Calculated properties

| Compound | Space group | Method | Volume [Å³ per atom] | experiment |
|---|---|---|---|---|
| InF3 | #221 | DFT (PBEsol) | 18 | InF3 (R-3c): volume 15.19 Å³/atom (diffraction) |